With DFT-r2SCAN, we obtain for the (112) surface plane of Fe3Pt4Ga (#47) a vacuum work function of 4.8 eV. Calculations on Nb2Pd3Se8 (#55) with DFT-r2SCAN yield a bulk modulus B of 25 GPa. With r2SCAN+rVV10, we obtain for the (100) surface of K2PbO3 (Cmc21) an ionization potential (IP) of 4.0 eV. With DFT-r2SCAN, we obtain for the (111) surface of LaB6 (Pm-3m) a r2SCAN-calculated oxygen adsorption energy ΔE_O of -1.293 eV. With r2SCAN+U, we obtain for Na12Co4(CO3)4(PO4)3(SO4) (#8) a formation energy from the elements of -2.0 eV atom⁻¹. With RPBE, we obtain for the (110) surface plane of telluropalladinite (Pd9Te4) a H adsorption energy (RPBE) of 0.06 eV, a ΔE_ads(CO) at the RPBE level of -0.955 eV and a RPBE adsorption energy of H relative to that of CO of 1.02 eV. With r2SCAN, quasi-harmonic to first order, we obtain for Sr-åkermanite (strontium magnesium disilicate) a mean linear thermal expansion coefficient at 300 K from r2SCAN of 9.0 ppm/K, a mean α_L (r²SCAN, 300–1000 K) of 10.4 ppm/K, an average Grüneisen parameter at 300 K (r2SCAN) of 1.19 and a r2SCAN thermal pressure coefficient at 300 K of 2.49 MPa/K. With r2SCAN+rVV10, we obtain for K2NdBr5 (Pnma) a shear modulus G of 12 GPa and a Young's modulus E of 30 GPa. With DFT-r2SCAN, we obtain for a neutral Ba vacancy in BaAg3Ga2 (#63) a change in net spin moment caused by a single vacancy of 0.00 μ_B. Calculations on the (301) surface of TmPt2Si (Pnma) with DFT-r2SCAN yield a vacuum work function of 4.3 eV. Calculations on KNaSe2O7 (#2) with DFT-r2SCAN yield a high-frequency dielectric constant ε_∞ (r2SCAN) of 2.54. Calculations on Sr2TiO4 (strontium orthotitanate) (#55) with DFT-HSE06 yield a calculated E_gap of 4.3 eV. As measured, Sr2TiO4 (I4/mmm) has an optical gap of 3.46 eV (from a Tauc plot for an indirect gap, at an unstated temperature, by diffuse reflectance, on a powder). With DFT-r2SCAN, we obtain for rosiaite-type strontium metaantimonate a net magnetization of 0.0 μB/atom. With r2SCAN+rVV10, we obtain for Cu2Ni3Se8 (C2/m) a net magnetization of 0.0 μB/atom. With DFT-r2SCAN, we obtain for L12 GdAl3 a mean E_vac for a set of vacancies of 1.52 eV. With DFT-r2SCAN, we obtain for the (100) surface plane of MnFeCo2 (#225) a surface energy per unit area of 2.6 J m⁻². With DFT-r2SCAN, we obtain for spinel zinc rhodium oxide (element: O, face: (1 0 0)) a formation energy of a surface O vacancy of 1.78 eV. With DFT-r2SCAN, we obtain for V15SbP64 (C2) a calculated E_gap of 0.1 eV. Calculations on Na2UGeO6 (P42/m) with r2SCAN+rVV10 yield a formation energy from the elements of -2.6 eV atom⁻¹. Calculations on Cr3GaC2 (#194) with DFT-r2SCAN yield a net magnetization of 0.4 μB/atom. Calculations on Rb3GdBr6 (#15) with r2SCAN+U, at the ground state's structure yield an estimated depth of the Ce³⁺ 5d level below the conduction band edge of 0.86 eV. Calculations on the (100) surface plane of Hf5N2 (#15) with r2SCAN+rVV10 yield a vacuum work function of 3.2 eV. Calculations on the (0001) surface of NaHf3N4 (P63/mmc) with DFT-PBEsol yield a vacuum work function of 2.3 eV. With PET-MAD, on structures that it relaxed and DFT didn't, we obtain for the (010) surface plane of LuWO4 (#13) (remark: on (010), O next to Lu, H to O) a MLIP activation barrier E_a for dissociation of adsorbed H2O at MLIP-optimized geometries of 0.63 eV and an E_TS for H2O dissociation (relaxed and evaluated with an ML potential) of -0.38 eV.